Formula  Symmetry  Case  observed  Method  Volume [Å³/atom]
ordered Bi2Se2.5S0.5  C2/m, no. 12  -  -  r²SCAN+rVV10  29.7
cadmium silicon diphosphide (CdSiP2)  Pna2_1, no. 33  -  -  HSEsol  20.8
Ga2Zn3Cu  P4/mmm, no. 123  -  -  r²SCAN  14.6
Ta3SiN4  Pm-3m  -  -  r²SCAN  10.6
HgGe3Si4As2  C2, no. 5  -  -  r²SCAN+rVV10  22.1
CuGeSbTeSe2  R3m, no. 160  -  -  HSE  24.9
Ni4Zn3Al  Im-3m  -  -  r²SCAN  11.6
RaSiI  I-42m, no. 121  without spin polarization  -  r²SCAN  43.2
SnIn2Zn5Li4N8  P-42m, no. 111  -  -  HSE  11.6
ordered Ti5Ge2.5Si0.5  I422, no. 97  -  -  r²SCAN  15.7
Ca2GaAlO5  Ima2  -  -  r²SCAN  11.5
HgBa2SbO6  Fm-3m, no. 225  -  -  r²SCAN  14.9
sodium auride (NaAu)  Fm-3m, no. 225  -  -  HSE  27.4
Ti2N2F  C2/c  -  -  r²SCAN  11.0
Cu2YO4  C2/c, no. 15  -  -  r²SCAN+U  10.9
CdPtMgLi  F-43m, no. 216  -  -  r²SCAN+rVV10  16.4
diboron trioxide (B2O3)  Cc, no. 9  -  B2O3 (P3121): volume = 9.05 Å³/atom (diffraction)  r²SCAN  7.1
Ga3Mo4Se11  P321  -  -  r²SCAN+rVV10  22.6
Th2KSi6N11  P4bm, no. 100  -  -  r²SCAN  12.5
Sn4AlCsGe  I-4m2, no. 119  -  -  r²SCAN  34.3
GaSi3C3N  Pm, no. 6  -  -  r²SCAN  10.5
HgSr4Si  I4mm, no. 107  -  -  r²SCAN  37.1
Ag2GeTe3  Cmc2_1, no. 36  -  -  r²SCANh  31.3
trititanium pentaoxide (Ti3O5)  C2/m, no. 12  -  volume = 10.93 Å³/atom (diffraction)  r²SCAN  10.7